{"compound": "Ga2Te5", "space_group": "I4/m", "system": "+3% uniaxial strain along [100]", "method": "MS-PBEl", "calculated Eg (direct) [eV]": 1.302, "experimental value": "Ga2Te5 (I4/m): smallest direct gap 1.36 eV (film, optical absorption corrected for scattering)"}
{"compound": "KInP2S7", "space_group": "C2", "system": "at 2 GPa", "method": "MGGAC", "calculated Eg (direct) [eV]": 3.065}
{"compound": "hafnium titanate", "space_group": "Cmmm, orthorhombic", "method": "DD-RSH-CAM", "calculated Eg (direct) [eV]": 4.853}
{"compound": "Rb4HfSe4", "space_group": "I-42m", "system": "+2.25% biaxial strain in the (001) plane, other dimensions held", "method": "RS-DDH", "calculated Eg (direct) [eV]": 4.338}